crystal  space group  system  method  remark  result  expt.
CaMnRuSi2  I-4m2  spin-parallel state  HISS  -  magnetic moment per atom 0.6 μB per atom  -
TaPd2  Immm  -  optB88-vdW  -  average DOS within approximately ±0.2 eV of the Fermi level 0.600 states/eV per atom; mean magnitude of the group velocity on the Fermi surface 5.126 10⁵ m/s; isotropic shear modulus μ (Hill approximation) 75.72 GPa; Hill Young's modulus EH 202.9 GPa; Poisson's ratio (Voigt–Reuss–Hill average) 0.340; longitudinal wave velocity of the polycrystalline aggregate 4.770 km s⁻¹  -
PPbF7  P-1  -  rVV10  -  isotropic shear modulus μ (Hill approximation) 15.98 GPa; Hill Young's modulus EH 41.94 GPa; Poisson's ratio (Voigt–Reuss–Hill average) 0.312  -
Ni3Fe2Co2  Imm2  -  PET-OMat-S (machine-learned potential)  -  isotropic shear modulus μ (Hill approximation) 81.39 GPa; Hill Young's modulus EH 211.2 GPa; Poisson's ratio (Voigt–Reuss–Hill average) 0.297; longitudinal wave velocity of the polycrystalline aggregate 5.691 km s⁻¹; S-wave velocity of the polycrystalline material 3.058 km s⁻¹; Debye temperature from elastic constants 456.3 K  -
AgSb2Br12  P-1  -  HISS  -  average DOS within approximately ±0.4 eV of the Fermi level 0.194 states/eV per atom  -
LaPdZn  Pnma  [001] axis strained uniaxially by +1%  DFT-r2SCAN  -  unit cell dimension a 7.195 Å; lattice constant b 4.390 Å; unit-cell edge length c 8.195 Å; density ρ 7.972 g/cc; nearest-neighbor distance averaged over all atoms 2.788 Å; shortest Zn–neighbor distance in the first coordination shell 2.694 Å  -
Nb6Pt7  R-3m  -  DFT-PBEsol  -  formation energy per atom -0.5 eV atom⁻¹  -
body-centered cubic Ni  -  -  r²SCAN+rVV10  -  volume 10 Å3/atom  Ni (Fm-3m): volume = 10.94 Å³/atom (diffraction)
Sn3S2Te4  P3m1  -  r²SCAN+D3(BJ)  -  formation energy per atom -0.2 eV atom⁻¹  -
CaPdO3  P6_3/mmc  -  BEEF-vdW  -  lowest zone-centre optic mode frequency (negative when imaginary) -186.4 cm^-1  -
C2H4P4  Cc  P = 1.5 GPa  r²SCAN+D3(BJ)  -  volume 14 Å3/atom  -
AlFeO3  R-3c  -  DFT-PBEsol  doubtful  formation energy per atom -1.9 eV atom⁻¹  -
B6As5Sb  Pm  -  PET-OMat-S (machine-learned potential)  -  B0 119 GPa  -
C9H11NS3  P1  -  rVV10  -  lowest zone-centre optic mode frequency (negative when imaginary) 56.58 cm^-1  -
F  R-3m  P = 6 GPa  HSE06+D3  doubtful: two programs disagree under rVV10  electron effective mass m* 1.19 m_e  -
Co4CuIn3  P4/mmm  -  PET-OMat-S (machine-learned potential)  -  formation energy per atom 0.2 eV atom⁻¹  -
Y2OsPt3Si4  P-4m2  -  DFT-HSE06  -  computed VBM–CBM gap 0.0 eV  -
1T-PtSe2  P-3m1  biaxially strained by +1.5% in the (0001) plane  DFT-r2SCAN  -  computed VBM–CBM gap 0.0 eV  PtSe2 (1T, P-3m1): band gap = 0.62 eV (film, bilayer, scanning tunneling spectroscopy)
W2V2S5Te3  Pm  biaxially strained by -2.25% in the (100) plane  r²SCAN+D3(BJ)  -  volume 20 Å3/atom  -
Ta2ZrTiSi4  Pm  -  DFT-r2SCAN  -  volume 16 Å3/atom  -
CdTaNO2  P4mm  -  HISS+SOC  -  electron effective mass m* 0.32 m_e  -
La2Co3RuGe4  P-4m2  -  WC  -  magnetic moment per atom 0.1 μB per atom  -
Cu4Cd2Ge2SeSTe6  Cm  biaxially strained by +3% in the (001) plane  PET-MAD-S 1.6+D3(BJ) (machine-learned potential)  -  volume 27 Å3/atom  -
BePbHgSe3  Cm  lattice parameters set to BeCdHgSe3 values  B3LYP  -  computed VBM–CBM gap 1.9 eV  -
Nb4Mo3Ni2  P-3m1  [1-100] axis strained uniaxially by -2.25%  HISS  -  average DOS within approximately ±0.2 eV of the Fermi level 0.578 states/eV per atom; energy relative to the unstrained structure 5.532 meV atom⁻¹; σ (uniaxial, tension positive) -5.043 GPa  -
Lu2Cr2C3  C2/m  +1.6% biaxial strain parallel to (100), zero out-of-plane strain  DFT-r2SCAN  doubtful: the average over energy may be far from the value at the Fermi level itself, and can even change the other way  average DOS within approximately ±0.2 eV of the Fermi level 0.594 states/eV per atom  -
TaSSe  -  two-dimensional (2D) nanosheet, uniaxial strain εxx = +2%, x ∥ shortest lattice vector  DFT-r2SCAN  doubtful  vacuum work function 5.9 eV  -
SnGe9Si2  P-4m2  -  DFT-HSE06  -  computed VBM–CBM gap 0.7 eV  -
TmNiGe  P63/mmc  -  HISS  -  average DOS within approximately ±0.2 eV of the Fermi level 0.503 states/eV per atom; spin polarization around the Fermi energy -1.74 %; maximum spin magnetic moment on a single atom 1.999 μ_B  -
NaPrRuH6  F-43m  -  DFT-r2SCAN  -  magnetic moment per atom 0.2 μB per atom  -
Cu7Cd  Fm-3m  P = 5 GPa  WC  -  average DOS within approximately ±0.2 eV of the Fermi level 0.309 states/eV per atom  -
NpCo2  Fd-3m  -  DFT-PBEsol  -  average DOS within approximately ±0.2 eV of the Fermi level 1.929 states/eV per atom; spin polarization around the Fermi energy 57.41 %; maximum spin magnetic moment on a single atom 2.506 μ_B  ordered moment = 0.5 μB (Laves phase, polycrystal, for Np, 5 K, field-induced ferromagnetic state above 25 kOe, neutron diffraction)